Crystal, Space group, Case, Theory, Remark, Result, observed
InNbS4, P-6m2, +3% uniaxial strain along [11-20], PBE+D3(BJ), -, mean ε_trans -1.277 %, -
α-tungstia, P4/ncc, -, GGA-PBEsol, -, computed lowest direct band-gap energy E_dir 0.744 eV, "WO3 (P21/c): smallest direct gap = 3.5 eV (direct optical gap, photoelectrochemical)"
L12 AgPt3, Pm-3m, -1.5% uniaxial strain along [001], GGA-PBE, -, average volume per atom 16.0 Å^3/atom, unstrained AgPt3 (Pm-3m): volume = 14.83 Å³/atom (diffraction)
TiVO4, I-4m2, +3.6% uniaxial strain along [001], LDA, -, average DOS within approximately ±0.2 eV of the Fermi level 0.582 states/eV per atom; spin polarization ratio near the Fermi energy 89.70 %; max. atomic spin moment ms 0.730 μ_B, -
CdSnGe2O7, C2, -, mBJ, -, computed lowest direct band-gap energy E_dir 4.111 eV, -
GeSi9C4, Cm, +1.5% biaxial strain in the (100) plane, PET-MAD-S 1.6 (machine-learned potential), -, strain energy Es 5.453 meV per atom; mean biaxial stress (tension positive) 4.018 GPa, -
HfSiO4, Cmmm, -, MACE-MPA-0+D3(BJ) (machine-learned potential), -, average volume per atom 10.0 Å^3/atom, HfSiO4 (I41/amd): volume = 10.73 Å³/atom (diffraction)
BaSrH4, P4/mmm, -, PET-MAD-S 1.6 (machine-learned potential), -, average volume per atom 18.6 Å^3/atom, -
PbSeSnTe, P4/mmm, -, revTPSS, -, average volume per atom 30.7 Å^3/atom, -
L12 Ir3Ta, Pm-3m, -, revPBE, -, average volume per atom 15.2 Å^3/atom, volume = 14.70 Å³/atom (diffraction)
BrGe2P, -, "freestanding sheet, -1% biaxial strain in its plane", HSEsol, -, EA 4.12 eV, -
C2Cr3N, P-62m, -1.6% biaxial strain in the (0001) plane, PET-MAD-S 1.6 (machine-learned potential), -, strain energy Es 6.962 meV per atom; mean biaxial stress (tension positive) -8.913 GPa, -
GePb4, R-3m, -, PBE+SOC, doubtful: it includes the strain energy of another functional's geometry, heat of formation 0.26 eV atom⁻¹, -
ditantalum pentoxide (Ta2O5), Cmmm, -, PET-OMAD-S (machine-learned potential), -, lowest zone-centre optic mode frequency (negative when imaginary) 19.53 cm^-1, -
MoO9W2, Cmmm, +2% biaxial strain in the (001) plane, HSE06@PBE, -, computed lowest direct band-gap energy E_dir 2.418 eV, -
rock-salt hafnium(III) nitride, Fm-3m, at 10 GPa, GGA-PBE, -, a-axis length 4.483 angstrom; mass density 14.19 g/cm3; average nearest-neighbor distance 2.241 angstrom, "HfN (NaCl type, Fm-3m) at ambient pressure: a = 4.51 Å (powder, 302 K, X-ray diffraction), density = 13.6 g/cm³"
AlH2F, P4/mmm, -, SevenNet-0 (machine-learned potential), -, heat of formation -1.04 eV atom⁻¹, -
MgZnO2, R3m, -, revPBE+D3, -, average volume per atom 12.4 Å^3/atom, -
CdCuO4Pb2, P4/mmm, at 1.5 GPa, GGA-PBE, -, average DOS within approximately ±0.2 eV of the Fermi level 0.105 states/eV per atom, -
Al2GaIn3P6, P3m1, -, GGA-PBE, doubtful: it includes the strain energy of another functional's geometry, heat of formation -0.37 eV atom⁻¹, -
delta-tantalum(III) nitride, Fm-3m, -, WC, -, average DOS within approximately ±0.2 eV of the Fermi level 0.410 states/eV per atom, -
Zr3Si3N8, Pm, -, GGA-PBEsol, -, average volume per atom 13.5 Å^3/atom, -
AgAl5Se8, F-43m, -4.5% biaxial strain in the (001) plane, mBJ, doubtful, mh* (harmonic average over directions) 0.602 m₀, -
GaInLu2O6, P-3m1, -, GGA-PBEsol, doubtful, average ε∞ 5.058; directionally averaged long-wavelength refractive index 2.249, -